| Compound | Symmetry | Case | Theory | Volume [Å³ per atom] | measured |
|---|---|---|---|---|---|
| Ru3Ir intermetallic | #164 | (11-20) in-plane biaxial strain of +2% | PET-OMat-S (machine-learned potential) | 14.4 | - |
| LiMgPdCd intermetallic | #216 | - | PBE | 17.2 | - |
| Ti3CuAl2 | P2/m | +1% biaxial strain in the (001) plane | PBE | 15.8 | - |
| potassium indium hafnium oxide KInHf2O6 | #123 | - | SevenNet-0 (machine-learned potential) | 13.9 | - |
| tin silicide SnSi3 | #160 | - | PET-OMAD-S (machine-learned potential) | 23.3 | - |
| silver copper sulfide AgCuS2 | #14 | (001) in-plane biaxial strain of -0.75% | PBE | 19.6 | - |
| sodium lithium sulfide NaLiS2 | #156 | - | WC | 19.3 | - |
| PbFCl-type CaFCl | - | - | PW91 | 17.5 | volume = 17.23 Å³/atom (diffraction) |
| ZnAl2O4 spinel | - | -2.4% strain applied along the [001] axis | rigid-ion Morse (force field) | 9.3 | unstrained ZnAl2O4 (Fd-3m): volume = 9.44 Å³/atom (diffraction) |
| ZnTaSbO6 | #216 | - | SevenNet-0+D3(BJ) (machine-learned potential) | 13.4 | - |
| Pb2AsTaO6 | Amm2 | - | PET-OMAD-S (machine-learned potential) | 14.6 | - |
| hcp Pd | P63/mmc | - | SevenNet-0 (machine-learned potential) | 15.5 | Pd (Fm-3m): volume = 14.75 Å³/atom (diffraction) |
| AuCuSn8 intermetallic | #21 | +1.6% strain applied along the [010] axis | PBE | 25.6 | - |
| scandium gallium nitride Sc4Ga3N7 | #8 | - | PBEsol | 10.5 | - |
| barium calcium niobium oxide BaCaNb2O6 | #123 | (110) in-plane biaxial strain of -1.5% | PBEsol | 12.9 | - |
| Ga2AlBAs4 | #25 | - | rVV10 | 25.1 | - |